Compound & Space group & Case & experiment & Theory & Remark & Result \\
\hline
Na5PS4I2 & Amm2 & - & - & r2SCAN+rVV10 & - & heat of formation -1.11 eV/atom \\
CaCu2O4Sr & P4/mmm & - & - & vdW-DF-cx & - & magnetic moment per atom 0.00 μB/atom \\
K3O2Tl & Imm2 & temperature: 300 & - & r2SCAN & - & largest principal value of the r2SCAN BTE lattice thermal conductivity tensor at 300 K 1.08 W/(m K); worst-direction phonon thermal conductivity k_ph at 300 K (Boltzmann transport, r2SCAN) 0.80 W/(m K); κ_ph anisotropy ratio (max/min, 300 K, r2SCAN-BTE) 1.35; isotropic average of the lattice thermal conductivity tensor at 300 K without isotopic disorder (phonon Boltzmann equation, r2SCAN meta-GGA) 0.94 W/(m K); mean fractional phonon linewidth ⟨Γ/ω⟩ at T = 300 K from r²SCAN 7.3 %; relative coherence contribution to the lattice thermal conductivity at 300 K (r2SCAN) 18 % \\
AgBiCs2 & Cmcm & - & - & r2SCAN+rVV10 & - & max. Brillouin FOM (n⁷p²/ρv) 2061 10⁻⁹ m² s/kg; pressure derivative of the average refractive index (dn/dP) 47.08 10⁻³ per GPa; stress-optical constant C_max 48.62 per TPa; maximum M_2 (longitudinal acoustic mode) 211.68 10⁻¹⁵ s³/kg \\
B2NiW(110) surface & Pmma & NM calculation & - & r2SCAN & - & surface energy σ 2.46 J m⁻² \\
demicheleite-(I) (bismuth thioiodide) & - & - & - & r2SCAN+rVV10 & - & calculated Kane parameter E_p for the transition across the lowest direct bandgap 1.24 eV; calculated absorption onset offset E_onset − E_g 0.03 eV \\
Hf2N3Na & Immm & - & - & r2SCAN & - & mass density 9.80 g/cm^3; ΔE vs. competing phases 40 meV per atom; cohesive energy (E_coh) 6.32 eV/atom \\
Ga2MgY2 & P4/mbm & - & - & r2SCAN & - & volume per atom 23.3 Å3/atom \\
Hg3InSe4Br & P1 & - & - & r2SCAN+rVV10 & - & calculated E_g 0.82 eV \\
ReTc3Zr2 & P6_3/mmc & - & - & r2SCAN & - & calculated E_g 0.00 eV \\
dipotassium monoxide (K2O) & P-3m1 & - & K2O (Fm-3m): volume 22.22 Å³/atom (diffraction) & r2SCAN+rVV10 & - & volume per atom 23.8 Å3/atom \\
CoH5LiZr & Imm2 & - & - & r2SCAN & - & largest atom-resolved magnetic moment 0.57 μ_B; net magnetization 0.00 T; abs((N_↑ − N_↓)/(N_↑ + N_↓)) at E_F 0.0 %; ferromagnetic stabilization energy relative to the lowest competing magnetic order -18 meV per magnetic atom \\
rubidium hexatitanate (Rb2Ti6O13) & C2/m & - & - & HSE06 & - & calculated minimum vertical gap between the valence and conduction bands 4.68 eV; mass density 3.39 g/cm^3; ΔE vs. competing phases 15 meV per atom \\
BaGe4 & I4/mmm & - & - & r2SCAN & - & mass density 5.78 g/cm^3; ΔE vs. competing phases 149 meV per atom; cohesive energy (E_coh) 3.74 eV/atom; Fermi-level density of states 0.37 per eV per atom \\
AgBa2Ga & Amm2 & - & - & r2SCAN & - & mass density 5.26 g/cm^3; ΔE vs. competing phases 55 meV per atom; cohesive energy (E_coh) 2.77 eV/atom; Fermi-level density of states 0.72 per eV per atom \\
Ge4SSeTe2 & Cm & - & - & HSE06 & - & calculated E_g 0.94 eV \\
BiCs2Hg2Sb & Pmm2 & - & - & r2SCAN+rVV10 & - & magnetic moment per atom 0.00 μB/atom \\
MoGeSi & I4/mmm & - & - & r2SCAN & - & magnetic moment per atom 0.00 μB/atom \\
InRuY2 & P4/mmm & - & - & phonons alone in PBEsol, at 300 K & - & electron λ_mfp(300 K) 8.6 nm \\
GaYZn & P-6m2 & - & - & PBEsol & - & room-temperature resistivity 20.0 uOhm cm \\
H4MoTi & R-3m & - & - & r2SCAN & - & heat of formation -0.25 eV/atom \\
Ge2N4Ti & R-3 & - & - & r2SCAN & - & heat of formation -0.59 eV/atom \\
BaSb2Te5 & P4/mmm & - & - & r2SCAN & - & magnetic moment per atom 0.00 μB/atom \\
CrSe3Si & R-3 & - & - & r2SCAN+rVV10 & - & volume per atom 22.0 Å3/atom \\
CaPt2Si2 & I4/mmm & wavelength: 633, thickness: 10 & - & PBEsol, for the best-conducting or the mean polarisation & - & first plasmon energy E_p (best-conducting or mean polarisation) 18.06 eV \\
In2(TeO3)3 & Pnma & - & - & HSE06 & - & calculated minimum vertical gap between the valence and conduction bands 4.35 eV \\
HoN2Zr & R-3m & - & - & r2SCAN & - & volume per atom 13.0 Å3/atom \\
LiO2Ta & P6_3/mmc & temperature: 300 & - & Boltzmann equation in r2SCAN & - & average κ_L (r2SCAN, 300 K) 13.0 W/(m K) \\
AgHoTe2 & P-421m & - & - & r2SCAN's bands with HSE06's correction to the gap (with spin-orbit coupling) & 4f levels left out & calculated energy gap including spin-orbit interaction 1.36 eV \\
LiZnI7 & P1 & - & - & r2SCAN & - & low-frequency dielectric constant 9.5 \\
CoHfLiSn & F-43m & - & - & r2SCAN+rVV10, averaged at 300 K & - & mean hole effective mass m_h* 1.25 mₑ \\
ZrBr2 & R3m & - & ZrBr2 (phase not stated): density 5 g/cm³ & rev-vdW-DF2 & - & mass density 5.62 g/cm^3; ΔE vs. competing phases -77 meV per atom \\